Pt2Te2Se [R-3m] | Boltzmann equation in the hybrid HSE06+D3 (remark: relaxed again to a c axis 12% shorter than its try's) | share of the lattice thermal conductivity that is tunnelling between modes at 300 K by the Boltzmann equation in HSE06: 1.84 % | mean width of the phonons, as a share of their frequency, at 300 K by the Boltzmann equation in HSE06: 0.46 %
LaHfSbO6 [#149] | Boltzmann equation in the hybrid HSE06 | share of the lattice thermal conductivity that is tunnelling between modes at 300 K by the Boltzmann equation in HSE06: 2.69 % | ratio of the best direction's lattice thermal conductivity to the worst's at 300 K by the Boltzmann equation in HSE06: 1.47 | lattice thermal conductivity in its worst direction at 300 K by the Boltzmann equation in HSE06: 4.78 W/(m K) | mean width of the phonons, as a share of their frequency, in HSE06 at 300 K: 1.3 % | mean lattice thermal conductivity at 300 K by the Boltzmann equation in HSE06: 6.28 W/(m K)
chalcopyrite magnesium germanium arsenide | Boltzmann equation in the hybrid HSE06 | share of the lattice thermal conductivity that is tunnelling between modes at 300 K by the Boltzmann equation in HSE06: 1.00 % | ratio of the best direction's lattice thermal conductivity to the worst's at 300 K by the Boltzmann equation in HSE06: 1.14 | lattice thermal conductivity in its worst direction at 300 K by the Boltzmann equation in HSE06: 15.05 W/(m K) | mean width of the phonons, as a share of their frequency, at 300 K by the Boltzmann equation in HSE06: 0.60 % | mean lattice thermal conductivity in HSE06 at 300 K: 15.7 W/(m K)
Cu2MgSiS4 [Pmn21] | Boltzmann equation in the hybrid HSE06 | share of the lattice thermal conductivity that is tunnelling between modes at 300 K by the Boltzmann equation in HSE06: 4.23 % | ratio of the best direction's lattice thermal conductivity to the worst's at 300 K by the Boltzmann equation in HSE06: 1.27 | lattice thermal conductivity in its worst direction at 300 K by the Boltzmann equation in HSE06: 3.70 W/(m K) | mean width of the phonons, as a share of their frequency, at 300 K by the Boltzmann equation in HSE06: 3.00 % | mean lattice thermal conductivity in HSE06 at 300 K: 4.29 W/(m K)
AgHg2GaTe4 [#121] | Boltzmann equation in the hybrid HSE06 | share of the lattice thermal conductivity that is tunnelling between modes at 300 K by the Boltzmann equation in HSE06: 6.63 % | ratio of the best direction's lattice thermal conductivity to the worst's at 300 K by the Boltzmann equation in HSE06: 1.18 | lattice thermal conductivity in its worst direction at 300 K by the Boltzmann equation in HSE06: 1.05 W/(m K) | mean width of the phonons, as a share of their frequency, at 300 K by the Boltzmann equation in HSE06: 5.59 % | mean lattice thermal conductivity in HSE06 at 300 K: 1.17 W/(m K)
rosiaite-type strontium metaantimonate | Boltzmann equation in the hybrid HSE06 | share of the lattice thermal conductivity that is tunnelling between modes at 300 K by the Boltzmann equation in HSE06: 1.80 % | ratio of the best direction's lattice thermal conductivity to the worst's at 300 K by the Boltzmann equation in HSE06: 2.70 | lattice thermal conductivity in its worst direction at 300 K by the Boltzmann equation in HSE06: 5.03 W/(m K) | mean width of the phonons, as a share of their frequency, at 300 K by the Boltzmann equation in HSE06: 0.91 % | mean lattice thermal conductivity in HSE06 at 300 K: 10.75 W/(m K)
Pr2CuFeO6 [#14] | Boltzmann equation in the hybrid HSE06 | share of the lattice thermal conductivity that is tunnelling between modes at 300 K by the Boltzmann equation in HSE06: 8.99 % | mean width of the phonons, as a share of their frequency, at 300 K by the Boltzmann equation in HSE06: 2.49 %
SnGe2Si [#122] | Boltzmann equation in the hybrid HSE06 | share of the lattice thermal conductivity that is tunnelling between modes at 300 K by the Boltzmann equation in HSE06: 0.56 % | ratio of the best direction's lattice thermal conductivity to the worst's at 300 K by the Boltzmann equation in HSE06: 1.16 | lattice thermal conductivity in its worst direction at 300 K by the Boltzmann equation in HSE06: 27.12 W/(m K) | mean width of the phonons, as a share of their frequency, at 300 K by the Boltzmann equation in HSE06: 0.25 % | mean lattice thermal conductivity in HSE06 at 300 K: 29.9 W/(m K)
La3GaO6 [#36] | Boltzmann equation in the hybrid HSE06 | share of the lattice thermal conductivity that is tunnelling between modes at 300 K by the Boltzmann equation in HSE06: 14.00 % | ratio of the lattice thermal conductivity in HSE06 at 300 K in the best direction to that in the worst: 1.73 | lattice thermal conductivity in HSE06 at 300 K in the worst direction: 2.06 W/(m K) | mean width of the phonons, as a share of their frequency, in HSE06 at 300 K: 2.8 % | mean lattice thermal conductivity at 300 K by the Boltzmann equation in HSE06: 2.73 W/(m K)
PrZnSbO [#129] | Boltzmann equation in the hybrid HSE06 | share of the lattice thermal conductivity that is tunnelling between modes at 300 K by the Boltzmann equation in HSE06: 3.71 % | ratio of the lattice thermal conductivity in HSE06 at 300 K in the best direction to that in the worst: 2.24 | lattice thermal conductivity in HSE06 at 300 K in the worst direction: 1.87 W/(m K) | mean width of the phonons, as a share of their frequency, in HSE06 at 300 K: 2.5 % | mean lattice thermal conductivity at 300 K by the Boltzmann equation in HSE06: 3.43 W/(m K)
Zr3Ni3Sb4 [#220] | Boltzmann equation in the hybrid HSE06 | share of the lattice thermal conductivity that is tunnelling between modes at 300 K by the Boltzmann equation in HSE06: 6.58 % | ratio of the best direction's lattice thermal conductivity to the worst's at 300 K by the Boltzmann equation in HSE06: 1.00 | lattice thermal conductivity in its worst direction at 300 K by the Boltzmann equation in HSE06: 4.46 W/(m K) | mean width of the phonons, as a share of their frequency, at 300 K by the Boltzmann equation in HSE06: 0.64 % | mean lattice thermal conductivity at 300 K by the Boltzmann equation in HSE06: 4.46 W/(m K) | mean lattice thermal conductivity in HSE06 at 300 K in grains of 20 nm: 2.03 W/(m K) [lab value: thermal conductivity = 4.588 W/(m K) (300 K)]
SrCu2O2 [I41/amd] | Boltzmann equation in the hybrid HSE06 | share of the lattice thermal conductivity that is tunnelling between modes at 300 K by the Boltzmann equation in HSE06: 15.48 % | ratio of the best direction's lattice thermal conductivity to the worst's at 300 K by the Boltzmann equation in HSE06: 1.10 | lattice thermal conductivity in HSE06 at 300 K in the worst direction: 2.21 W/(m K) | mean width of the phonons, as a share of their frequency, at 300 K by the Boltzmann equation in HSE06: 7.75 % | mean lattice thermal conductivity at 300 K by the Boltzmann equation in HSE06: 2.28 W/(m K)
Ca3AlN3 [#14] | Boltzmann equation in the hybrid HSE06 | share of the lattice thermal conductivity that is tunnelling between modes at 300 K by the Boltzmann equation in HSE06: 22.43 % | ratio of the best direction's lattice thermal conductivity to the worst's at 300 K by the Boltzmann equation in HSE06: 1.11 | lattice thermal conductivity in its worst direction at 300 K by the Boltzmann equation in HSE06: 3.08 W/(m K) | mean width of the phonons, as a share of their frequency, at 300 K by the Boltzmann equation in HSE06: 2.52 % | mean lattice thermal conductivity in HSE06 at 300 K: 3.22 W/(m K)
KAgHfTe3 [#11] | Boltzmann equation in the hybrid HSE06 | share of the lattice thermal conductivity that is tunnelling between modes at 300 K by the Boltzmann equation in HSE06: 12.13 % | ratio of the best direction's lattice thermal conductivity to the worst's at 300 K by the Boltzmann equation in HSE06: 4.38 | lattice thermal conductivity in its worst direction at 300 K by the Boltzmann equation in HSE06: 0.31 W/(m K) | mean width of the phonons, as a share of their frequency, at 300 K by the Boltzmann equation in HSE06: 4.05 % | mean lattice thermal conductivity in HSE06 at 300 K: 0.90 W/(m K)
CuGa2AsTe2 [I-4m2] | Boltzmann equation in the hybrid HSE06 | share of the lattice thermal conductivity that is tunnelling between modes at 300 K by the Boltzmann equation in HSE06: 0.54 % | ratio of the best direction's lattice thermal conductivity to the worst's at 300 K by the Boltzmann equation in HSE06: 1.83 | lattice thermal conductivity in its worst direction at 300 K by the Boltzmann equation in HSE06: 7.54 W/(m K) | mean width of the phonons, as a share of their frequency, at 300 K by the Boltzmann equation in HSE06: 0.76 % | mean lattice thermal conductivity in HSE06 at 300 K: 11.72 W/(m K)
In3AlO6 [#148] | Boltzmann equation in the hybrid HSE06 | share of the lattice thermal conductivity that is tunnelling between modes at 300 K by the Boltzmann equation in HSE06: 4.67 % | ratio of the best direction's lattice thermal conductivity to the worst's at 300 K by the Boltzmann equation in HSE06: 1.21 | lattice thermal conductivity in its worst direction at 300 K by the Boltzmann equation in HSE06: 10.58 W/(m K) | mean width of the phonons, as a share of their frequency, at 300 K by the Boltzmann equation in HSE06: 1.81 % | mean lattice thermal conductivity in HSE06 at 300 K: 12.07 W/(m K)
spinel zinc indate [#227] | Boltzmann equation in the hybrid HSE06 | share of the lattice thermal conductivity that is tunnelling between modes at 300 K by the Boltzmann equation in HSE06: 2.57 % | ratio of the best direction's lattice thermal conductivity to the worst's at 300 K by the Boltzmann equation in HSE06: 1.00 | lattice thermal conductivity in its worst direction at 300 K by the Boltzmann equation in HSE06: 17.09 W/(m K) | mean width of the phonons, as a share of their frequency, at 300 K by the Boltzmann equation in HSE06: 1.61 % | mean lattice thermal conductivity in HSE06 at 300 K: 17.1 W/(m K)
LiTa3O8 [#15] | Boltzmann equation in the hybrid HSE06 | share of the lattice thermal conductivity that is tunnelling between modes at 300 K by the Boltzmann equation in HSE06: 19.56 % | ratio of the lattice thermal conductivity in HSE06 at 300 K in the best direction to that in the worst: 1.36 | lattice thermal conductivity in HSE06 at 300 K in the worst direction: 2.52 W/(m K) | mean width of the phonons, as a share of their frequency, in HSE06 at 300 K: 4.1 % | mean lattice thermal conductivity at 300 K by the Boltzmann equation in HSE06: 2.82 W/(m K)
Li4Ca3Si2N6 [#12] | Boltzmann equation in the hybrid HSE06 | share of the lattice thermal conductivity that is tunnelling between modes at 300 K by the Boltzmann equation in HSE06: 11.32 % | ratio of the best direction's lattice thermal conductivity to the worst's at 300 K by the Boltzmann equation in HSE06: 1.31 | lattice thermal conductivity in its worst direction at 300 K by the Boltzmann equation in HSE06: 3.82 W/(m K) | mean width of the phonons, as a share of their frequency, at 300 K by the Boltzmann equation in HSE06: 2.32 % | mean lattice thermal conductivity in HSE06 at 300 K: 4.32 W/(m K)
Ba4PtO6 [#167] | Boltzmann equation in the hybrid HSE06 | share of the lattice thermal conductivity that is tunnelling between modes at 300 K by the Boltzmann equation in HSE06: 12.69 % | ratio of the best direction's lattice thermal conductivity to the worst's at 300 K by the Boltzmann equation in HSE06: 1.20 | lattice thermal conductivity in HSE06 at 300 K in the worst direction: 2.43 W/(m K) | mean width of the phonons, as a share of their frequency, at 300 K by the Boltzmann equation in HSE06: 2.22 % | mean lattice thermal conductivity at 300 K by the Boltzmann equation in HSE06: 2.59 W/(m K)
MgAl2GeN4 [I-42m] | Boltzmann equation in the hybrid HSE06 | share of the lattice thermal conductivity that is tunnelling between modes at 300 K by the Boltzmann equation in HSE06: 0.24 % | ratio of the best direction's lattice thermal conductivity to the worst's at 300 K by the Boltzmann equation in HSE06: 1.04 | lattice thermal conductivity in its worst direction at 300 K by the Boltzmann equation in HSE06: 90.46 W/(m K) | mean width of the phonons, as a share of their frequency, at 300 K by the Boltzmann equation in HSE06: 0.26 % | mean lattice thermal conductivity in HSE06 at 300 K: 92.9 W/(m K)
In2AlP3 [I-4m2] | Boltzmann equation in the hybrid HSE06 | share of the lattice thermal conductivity that is tunnelling between modes at 300 K by the Boltzmann equation in HSE06: 0.25 % | ratio of the lattice thermal conductivity in HSE06 at 300 K in the best direction to that in the worst: 1.42 | lattice thermal conductivity in HSE06 at 300 K in the worst direction: 28.6 W/(m K) | mean width of the phonons, as a share of their frequency, in HSE06 at 300 K: 0.5 % | mean lattice thermal conductivity at 300 K by the Boltzmann equation in HSE06: 36.52 W/(m K)
defect chalcopyrite zinc gallium telluride [#82] | Boltzmann equation in the hybrid HSE06 | share of the lattice thermal conductivity that is tunnelling between modes at 300 K by the Boltzmann equation in HSE06: 0.76 % | ratio of the best direction's lattice thermal conductivity to the worst's at 300 K by the Boltzmann equation in HSE06: 1.23 | lattice thermal conductivity in its worst direction at 300 K by the Boltzmann equation in HSE06: 4.89 W/(m K) | mean width of the phonons, as a share of their frequency, at 300 K by the Boltzmann equation in HSE06: 0.83 % | mean lattice thermal conductivity in HSE06 at 300 K: 5.26 W/(m K)
Cs2NaCrF6 [#166] | Boltzmann equation in the hybrid HSE06 | share of the lattice thermal conductivity that is tunnelling between modes at 300 K by the Boltzmann equation in HSE06: 21.81 % | mean width of the phonons, as a share of their frequency, at 300 K by the Boltzmann equation in HSE06: 5.13 %